TbHg (Pm-3m): calculated and measured properties

Volume
- calculated, PET-OMat-S (machine-learned potential): 26.08 Å³/atom
- calculated, r²SCAN: 25.48 Å³/atom
- calculated, GGA-PBEsol: 25.11 Å³/atom
- experiment: 25.12 Å³/atom (diffraction)
- experiment: 24.88 Å³/atom (diffraction)

Lattice constant a
- calculated, GGA-PBEsol: 3.689 Å
- experiment: 3.69 Å (diffraction)
- experiment: 3.678 Å (diffraction)